Simulation summary

Within r²SCAN, Y3LiCu2 (P4/mmm) (on the lattice of Y3PdCu2) is found to have a mean nearest-neighbour distance of 2.968 Å and an avg. NN distance at the Li site (8 neighbors) of 3.122 Å.
ordered Ba0.5Sr0.5Ta2O6 (P2/m) was studied in HSE06, where its E_form equals -3.1 eV per atom.
Within PBEsol, TiAg2Sb (P4/mmm) is found to have a lowest Γ-point phonon frequency excluding acoustic modes (imaginary reported as negative) of 72.90 cm^-1, an ab-plane electron-phonon resistivity at 300 K of 17.17 μΩ-cm, a ρ_ph(300 K) along c of 51.99 μΩ-cm, a dimensionless electron–phonon coupling λ_el-ph of 0.234 and an electron mean free path (EMFP) at 300 K of 7.178 nm.
Rb2MoCl4Br2 (I4/mmm) was studied in PBEsol, where its mean atomic volume equals 29 Å3/atom.
Within mTASK, CsTlO2 (R-3m) (under biaxial strain of -2.25% in the (0001) plane) is found to have a calculated minimum vertical band gap of 2.233 eV.
α-tin monosulfide (Pnma) (+3% biaxial strain parallel to (100), zero out-of-plane strain) was studied in LDA (remark: doubtful: the result may owe much to the strain of another method's geometry), where its calculated band gap E_g equals 1.2 eV. Experimentally, unstrained SnS (Pnma) has a band gap of 1.1 eV.
WNbGe2Si2 (Cm) was studied in r²SCAN, where its avg. NN distance at the Nb site (10 neighbors) equals 2.714 Å.
Within r²SCAN+D3(BJ), Ag3InAl2Se6 (I-4) is found to have a mean atomic volume of 25 Å3/atom.
Within EAM (force field), Au2Ag5 (C2/m) is found to have a bulk elastic modulus of 111 GPa.
Within HSE06, NbMo4 (R-3m) is found to have an E_form of -0.1 eV per atom.
Within HSE06, RbAuC2 (P42/mmc) is found to have a calculated band gap E_g of 3.0 eV.
Within RS-DDH, Li5HF4 (R-3m) (under biaxial strain of +2% in the (0001) plane) is found to have a calculated minimum vertical band gap of 9.262 eV.
Within PBEsol, BaScHg2Al2 (P-3m1) (remark: without LO-TO splitting) is found to have a top zone-centre optical mode of 276 cm^-1.
Within r²SCAN, ordered Cd0.4Hg0.6S0.6Se0.4 (Imm2) (+2.4% biaxial strain parallel to (001), zero out-of-plane strain) is found to have a mean in-plane stress σ_∥ (positive = tensile) of 2.525 GPa.
orthorhombic zinc germanium nitride was studied in PBEsol (remark: without LO-TO splitting), where its top zone-centre optical mode equals 761 cm^-1. Measurements on it find a highest zone-centre phonon of 785.9 cm⁻¹ (single crystal, polarized micro-Raman).
B3 beryllium selenide was studied in r²SCAN, where its isotropic average of the lattice thermal conductivity tensor at 300 K equals 103.1 W/(m K) and its lattice thermal conductivity (κ_xx + κ_yy + κ_zz)/3 at 300 K with one isotope per element equals 249.4 W/(m K).